Computed values

Calculations on CsNdCdTe3 in Cmcm with r2SCAN+rVV10 yield a volume of 38.3 Å³ per atom. In experiments on it, the volume is 38.20 Å³/atom (293 K, diffraction).